PET-MAD, Reuss's bound at 300 K, on a structure that the potential relaxed and DFT didn't gives blue gold (AuIn2) an incompressibility of 57 GPa. PET-OMat, Reuss's bound at 300 K, on a structure that the potential relaxed and DFT didn't gives CeRhIn5 [P4/mmm, no. 123] an incompressibility of 63 GPa. In the lab, it shows a bulk modulus of 78.2 GPa (tetragonal HoCoGa5 type, powder, 10 K, high-pressure x-ray diffraction). revPBE+D3 gives Cd2SiO4 [Fddd, no. 70] an incompressibility of 116 GPa. When Cd2SiO4 (Fddd) is measured, the bulk modulus is 119.2 GPa (single crystal, 298 K, single-crystal X-ray diffraction in a diamond-anvil cell to 9.51 GPa). r2SCANh, Reuss's bound, as under hydrostatic pressure predicts that 2H-MoSe2 has an incompressibility of 18 GPa. As measured, it has a bulk modulus of 45.7 GPa.